thortveitite (Sc2Si2O7) (C2/m) | HISS | theoretical largest spacing between adjacent energy levels near the Fermi level 7.412 eV | theoretical highest occupied to lowest unoccupied eigenvalue gap 7.412 eV
CrFCl2 (Immm, No. 71), S atom occupying a Cl lattice site, sublattice concentration 1/16 | HSE | theoretical largest spacing between adjacent energy levels near the Fermi level 2.471 eV | theoretical highest occupied to lowest unoccupied eigenvalue gap 2.471 eV | net μ_spin per cell 1 μB | largest local magnetic moment (spin contribution) 2.584 μB
delafossite CuGaO2 (R-3m, No. 166), Al atom occupying a Ga lattice site, 14.3% Al doping | GGA-PBEsol | theoretical largest spacing between adjacent energy levels near the Fermi level 1.078 eV | theoretical highest occupied to lowest unoccupied eigenvalue gap 1.078 eV [measured: undoped CuGaO2 (R-3m): band gap 2.55 eV (powder, optical absorption)]
In7P3As4 (R3, No. 146), Ge atom occupying an As lattice site (site 2 of 2), sublattice concentration 1/8 | DD-r2SCANH | theoretical largest spacing between adjacent energy levels near the Fermi level 0.401 eV | largest local magnetic moment (spin contribution) 0.114 μB